- CrBr2 (space group C2/m), at 6 GPa: PBEsol0 (remark: not the ground state) net magnetic moment 1.33 μB/atom
- rock salt vanadium carbide, pressure: 20 GPa: optB88-vdW volume 8.5 Å³/atom; vs measured: VC (Fm-3m) at ambient pressure: volume 9.14 Å³/atom (diffraction)